Computed values

VGeSi (F222, #22), (010) biaxial strain, ε = +2.4%
functional: DFT-PBE
average DOS within approximately ±0.2 eV of the Fermi level: 0.717 states/eV per atom
strain energy: 17.68 meV/atom
mean in-plane stress (negative in compression): 8.021 GPa

ordered Hg$_{0.5}$Zn$_{0.5}$S$_{0.5}$Se$_{0.5}$ (R3m, #160), (0001) biaxial strain, ε = +3%
functional: LAK
strain energy: 12.34 meV/atom
mean in-plane stress (negative in compression): 2.480 GPa

HfSSe (P3m1, #156), -3% [0001] uniaxial strain
functional: PBE+D3(BJ)
unit cell dimension a: 3.664 Å
lattice parameter c: 5.747 Å
theoretical density: 7.194 g/cm³
nearest-neighbor distance averaged over all atoms: 2.576 Å
shortest Hf nearest-neighbour distance: 2.532 Å
longest Hf–neighbour distance in the first coordination sphere: 2.664 Å

W$_3$VS$_8$ (Pmm2, #25)
functional: DFT-PBE
remark: doubtful: it includes the strain energy of another functional's geometry
ΔH$_f$: -0.8 eV per atom

TlInAs$_2$ (P4/mmm, #123)
functional: DFT-r2SCAN
average DOS within approximately ±0.2 eV of the Fermi level: 0.383 states/eV per atom
Fermi-surface average of v$_F$: 8.093 10⁵ m/s

HfSnO$_4$ (I4$_1$/a, #88)
functional: DFT-PBEsol
ΔH$_f$: -2.7 eV per atom

Cd$_3$S$_2$Se (Cm, #8), (100) plane strained biaxially by -2.25%, remaining dimensions unchanged
functional: DFT (LDA)
CBM effective mass: 0.09 m_e

Hf2Ti2NbN5 (I4mm)
functional: PET-OMat-S (machine-learned potential)
remark: without LO-TO splitting
ω$_{max}$(Γ): 616 cm-1

LaLuO$_3$ (P3m1, #156)
functional: DFT-PBEsol
CBM effective mass: 1.10 m_e

BN (P$\bar{6}$m2, #187), (0001) biaxial strain, ε = -1.6%
functional: GFN1-xTB (tight binding)
minimum optical phonon frequency ω$_{min}$ at the Γ point (imaginary modes negative): 11.82 cm-1

ordered GaP$_{0.75}$Sb$_{0.25}$ (Amm2, #38)
functional: MS2
theoretical band gap: 0.3 eV

tetragonal spinel ZnV$_2$O$_4$
functional: DFT (LDA)
average DOS within approximately ±0.4 eV of the Fermi level: 0.679 states/eV per atom
largest atomic spin magnetic moment: 1.461 Bohr magnetons
experiment: ordered moment = 0.65 μB (for V, 1.8 K, neutron powder diffraction)

NbSi$_3$C$_2$Ge$_2$ (Amm2, #38)
functional: PET-OMat-S (machine-learned potential)
remark: doubtful: it relaxed to a cell whose proportions differ from the given one's by over 8%
volume per atom: 16 A^3/atom

CoNiSi (F-43m)
functional: DFT-PBEsol
ΔH$_f$: -0.1 eV per atom

ordered ZrI$_{1.5}$Br$_{1.5}$ (Pm, #6)
functional: PBE+D3(BJ)
remark: without LO-TO splitting
ω$_{max}$(Γ): 237 cm-1

InBN$_2$ (P$\bar{6}$m2, #187)
functional: SCAN
remark: doubtful: it includes the strain energy of another functional's geometry
ΔH$_f$: 1.1 eV per atom

rhombohedral BiAlO$_3$, (0001) biaxial strain, ε = -1.5%
functional: PET-OMAD-S+D3(BJ) (machine-learned potential)
strain energy: 6.665 meV/atom
mean in-plane stress (negative in compression): -6.726 GPa

ordered Cd$_2$PbS$_{1.5}$Se$_{1.5}$ (P3m1, #156)
functional: DFT-r2SCAN
ΔH$_f$: -0.6 eV per atom

AlBiFe2O6 (R3)
functional: CHGNet 0.3.0 (machine-learned potential)
elastic stiffness c44: 40.64 GPa
Voigt-Reuss-Hill Poisson ratio ν$_{VRH}$: 0.352
longitudinal sound speed in the polycrystalline material: 5.463 km/s
speed of sound (shear waves, polycrystal): 2.612 km/s
Θ$_D$ (elastic): 388.0 K

FeZn13 (C2/m)
functional: DFT-PBE
shortest Zn nearest-neighbour distance: 2.554 Å
longest Zn–neighbour distance in the first coordination sphere: 3.209 Å

Zr$_2$PbO$_3$ (P$\bar{6}$m2, #187), P = 6 GPa
functional: DFT-PBE
theoretical band gap: 0.0 eV

2H-CuInO2 (P63/mmc)
functional: DFT-r2SCAN
volume per atom: 14 A^3/atom
experiment: CuInO2 (R-3m): volume = 13.60 Å³/atom (diffraction)

Mo3ReS6Se2 (#156), +4.5% [1-100]/[11-20] shear strain
functional: PBE+D3(BJ)
average DOS within approximately ±0.4 eV of the Fermi level: 0.221 states/eV per atom
strain energy: 8.869 meV/atom
shear stress τ: 3.586 GPa

CSi$_5$ (I$\bar{4}$m2, #119), applied [100]–[001] shear of +1.5%
functional: DFT-PBE
average DOS within approximately ±0.2 eV of the Fermi level: 0.057 states/eV per atom